Simulation summary

crystal	space group	case	experiment	functional	remark	result
CsBiGeS₄	P2₁/c	-	-	revTPSS	-	ΔHf -0.72 eV/atom
tetraindium tritelluride	Pnnm	r2SCAN+rVV10 optimized structure	band gap = 0.48 eV (In4Se3 type, orthorhombic, direct)	CAM-B3LYP	-	computed smallest direct gap 2.52 eV
K₂Sn₂S₅	C2/c	-	-	HSEsol	-	ΔHf -0.85 eV/atom
hcp cadmium	P6₃/mmc	-	bulk modulus = 46.7 GPa (300 K)	r2SCAN	-	K0 48 GPa
Bi₂CdS₄	C2/m	-	-	r2SCAN	-	atomic volume 25.1 Å³/atom
titanium(III) oxychloride	Pmmn	-	bulk modulus = 31 GPa (orthorhombic layered oxyhalide, ambient-pressure phase, 300 K, synchrotron x-ray powder diffraction)	PBE0	-	K0 20 GPa
Y2Fe14B	P42/mnm	-	Debye temperature = 429 K (298 K)	r2SCAN+D4	-	longitudinal elastic wave velocity 6.06 km s⁻¹; transverse speed of sound 3.39 km s⁻¹; Debye temperature (ΘD) 473 K
beta-strontium cyanamide	-	-	SrCN2 (phase not stated): formation enthalpy = -72.5 kcal/mol (298 K)	B3LYP	-	ΔHf -0.95 eV/atom
BiVO₂(SeO₃)₂	P2₁/c	-	-	HSEsol	-	ΔHf -1.38 eV/atom
AgAuTe4	P2/c	-	highest zone-centre phonon = 158 cm⁻¹ (300 K, polarized Raman)	PET-OMAD, harmonic, on a structure that the potential relaxed and DFT didn't	without LO-TO splitting	ω_max(Γ) 163 cm^-1
BaPd(IO₃)₄	P1	-	volume = 16.60 Å³/atom (293 K, diffraction)	RPBE	it relaxed far from the starting structure	atomic volume 20.8 Å³/atom
lead sesquioxide	P2₁/c	-	formation enthalpy = -491.7 kJ/mol (298 K)	vdW-DF3-opt2	-	ΔHf -1.10 eV/atom
TlInP2Se6	P-1	-	volume = 26.06 Å³/atom (175 K, diffraction)	PBE	it relaxed far from the starting structure	atomic volume 31.0 Å³/atom
CsBa₂SnS₄Cl	P2₁/c	r2SCAN+rVV10 optimized structure	CsBa2SnS4Cl (α, monoclinic): band gap = 2.6 eV	CAM-B3LYP	-	computed band gap Eg 6.56 eV
Cs₂ZnGe₃Te₈	P2₁2₁2₁	r2SCAN+rVV10 optimized structure	band gap = 1.07 eV (orthorhombic)	r2SCANh	-	computed smallest direct gap 1.21 eV
NaCl-type potassium iodide	-	-	zone-centre LO phonon = 141 cm⁻¹ (at 77 or 295 K)	PBE+D3	-	maximum phonon frequency at Γ with the non-analytical term correction 140 cm^-1; LO phonon frequency at Γ 140 cm^-1
L12 LuPt₃	-	-	volume = 16.33 Å³/atom (diffraction)	HSE06+D3	-	atomic volume 15.8 Å³/atom
CeRh₃	Pm3̄m	-	volume = 16.28 Å³/atom (diffraction)	PBE	-	atomic volume 16.7 Å³/atom
α-Ta5Si3	I4/mcm	-	a = 6.516 Å (T2, tetragonal)	optB86b-vdW	-	lattice parameter a 6.532 angstrom; unit-cell edge length c 11.875 angstrom
chalcopyrite copper indium telluride	-	-	longitudinal speed of sound = 3.516 km/s (polycrystal, 295 K, ultrasonic pulse-echo), transverse speed of sound = 1.853 km/s (polycrystal, 295 K, ultrasonic pulse-echo), Debye temperature = 195 K (calorimetric, specific heat)	r2SCAN+D3	-	longitudinal elastic wave velocity 3.66 km s⁻¹; transverse speed of sound 1.91 km s⁻¹; Debye temperature (ΘD) 203 K
Mo₅Ge₃	P6₃/mcm	-	-	LDA	-	ΔHf -0.07 eV/atom
chalcopyrite manganese germanium diarsenide	-	-	-	rev-vdW-DF2	-	atomic volume 23.2 Å³/atom
YTe3	Cmcm	-	-	PBEsol	-	atomic volume 29.1 Å³/atom
Hf₃Si₂	P4/mbm	-	a = 7, c = 3.671 Å (U3Si2 type)	PBE	-	lattice parameter a 7.036 angstrom; unit-cell edge length c 3.663 angstrom